Simulation summary

r2SCAN+rVV10 predicts that BaSrHf₂O₆ in P4/mmm has a computed energy gap of 4.2 eV. r2SCAN+D3(BJ) predicts that GaB₇N₈ in Imm2 has a computed energy gap of 1.6 eV. PBE gives SrCaPb₂O₆ in P4/mmm (cell parameters taken from SrCaZr₂O₆) a computed energy gap of 0.0 eV. PBEsol0 predicts that WMoSe₂Te₂ in P6̄m2 (+2.4% (0001) biaxial strain, out-of-plane dimension fixed) has a computed energy gap of 1.6 eV. HSEsol predicts that chalcopyrite CuGaTe2 in I-42d (on the lattice of CuAlTe2) has a computed energy gap of 1.3 eV. Experimentally, unstrained CuGaTe2 (chalcopyrite, I-42d) has a band gap of 1.23 eV. PBE+D3(BJ) gives alpha-quartz SiO₂ in P3₂21 (ε_biax = -1.5% in the (112̄0) plane) a computed energy gap of 5.9 eV. In the lab, unstrained SiO2 (quartz, P3121) shows a band gap of 9.0 eV (approximate). r²SCAN gives Cs₃Rb₅O₄ in R3m a computed energy gap of 0.8 eV. AM05 gives ZrTiNb₂N₄ in C2/m (uniaxial strain ε = +1% along [100]) a computed energy gap of 0.0 eV. B3LYP predicts that Li₂ClBr in P3m1 (ε_biax = -1% in the (0001) plane) has a computed energy gap of 6.8 eV. HSE06 gives ZnSe₂ in P6₃/mmc a computed energy gap of 0.0 eV. PBEsol gives Mg₃CdZn₄O₈ in Pm (uniaxial strain ε = -1% along [001]) a computed energy gap of 0.9 eV. r²SCAN gives CdSnO3 in Pnma a computed energy gap of 1.2 eV. When it is measured, the band gap is 3.0 eV (powder). r²SCAN predicts that FePI in Pmn2₁ (uniaxial strain ε = -1% along [010]) has a computed energy gap of 0.7 eV. GLLB-SC predicts that Ga₃PAs₂ in Cc has a computed energy gap of 1.6 eV. PW91 predicts that Be₂Si in Fm3̄m (ε_biax = +0.5% in the (001) plane) has a computed energy gap of 0.0 eV. HSE03 predicts that KNa₄CuSb₂ in R3̄m has a computed energy gap of 1.1 eV. PBEsol predicts that Cd₃Hg₃SeTe₅ in Cm (under uniaxial strain of +2% in the [100] direction, other dimensions fixed) has a computed energy gap of 0.0 eV. r2SCAN+SOC predicts that antiperovskite Sc₃InN (ε_biax = -4.5% in the (001) plane) has a computed energy gap of 0.0 eV. r2SCAN+D4 gives In₂GaSb₃ in P3m1 a computed energy gap of 0.0 eV. LAK predicts that In₂Al₃As₅ in R3m (ε_biax = +3% in the (0001) plane) has a computed energy gap of 1.1 eV. vdW-DF2 gives CdI2-type HfS₂ a computed energy gap of 1.2 eV. Experiment gives it a band gap of 2.0 eV (1T layered). vdW-DF2 gives beta-CsPbI₃ a computed energy gap of 1.7 eV. HSE06@PBE gives cubic ZnS a computed energy gap of 3.1 eV. In experiments on it, the band gap is 3.66 eV (β). HSEsol gives cubic perovskite SrHfO₃ (under an applied pressure of 5 GPa) a computed energy gap of 5.3 eV. Experiment gives SrHfO3 (cubic perovskite, Pm-3m) at ambient pressure a band gap of 6.1 eV. HSE06@PBE predicts that SnSi₃C₄ in P3m1 (ε_biax = +3% in the (0001) plane) has a computed energy gap of 2.1 eV. revPBE predicts that ScAlN₂ in P3m1 has a computed energy gap of 3.2 eV. HSE06@PBE predicts that Sn₃Pb₃SeS₂Te₃ in Cm has a computed energy gap of 0.6 eV. HSE06 gives YAlO₃ in P3m1 a computed energy gap of 4.4 eV. LDA gives PbVO₃ in Pm3̄m (cell parameters taken from PbSbO₃) a computed energy gap of 0.0 eV. PBE predicts that HfV3Si4 in Pmm2 (+2% biaxial strain in the (100) plane) has a computed energy gap of 0.0 eV. PBE predicts that In₃Al₂N₂Sb₃ in Imm2 has a computed energy gap of 0.0 eV. HSEsol gives WMoS₄ in P6̄m2 a computed energy gap of 1.4 eV. As measured, WMoS4 (alloy, P63/mmc) has a band gap of 1.4 eV (photoluminescence at ambient conditions).